First-principles data

| formula | space group | functional | remark | enthalpy of formation [eV/atom] | expt. |
|---|---|---|---|---|---|
| HfFr2H6 | P-3m1 | PET-MAD-S 1.6 (machine-learned potential) | - | -0.1 | - |
| CdIn2O4 | R3m | WC | doubtful: it includes the strain energy of another functional's geometry | -1.5 | - |
| HfZr5N6 | P-62m | PBEsol | - | -1.6 | - |
| GaMnInF6 | P312 | PBEsol | - | -2.3 | - |
| MnNi2Sb | Pm-3m | PBEsol | - | 0.0 | - |
| Co2TiGe | P42/mmc | PBEsol | - | -0.4 | Co2TiGe (Fm-3m): formation enthalpy = -237.2 kJ/mol (powder, 298 K, high-temperature direct synthesis calorimetry) |
| Cd2HgZnS4 | Cm | LDA | doubtful: it includes the strain energy of another functional's geometry | -0.6 | - |
| BiYBa4O8 | Cmmm | HSE06 | - | -2.6 | - |
| TiSnPt3Se10 | P3m1 | LDA | doubtful: it includes the strain energy of another functional's geometry | -0.5 | - |
| Ba4SbTe2I | I4/mmm | LDA | doubtful: it includes the strain energy of another functional's geometry | -1.6 | - |
| PbHg4Se2Te3 | R3m | HSE06 | doubtful: it includes the strain energy of another functional's geometry | -0.3 | - |
| SiGeO4 | I-4 | optPBE-vdW | doubtful: it includes the strain energy of another functional's geometry | -2.3 | - |
| LiRbGeF6 | P312 | HSE06 | - | -2.9 | - |
| LuSbO4 | P2/c | PBEsol | - | -2.5 | - |
| ZrRuFeGe | F-43m | vdW-DF-C09 | - | -0.5 | - |
| NbVS5 | P4/nmm | PBEsol | - | -0.5 | - |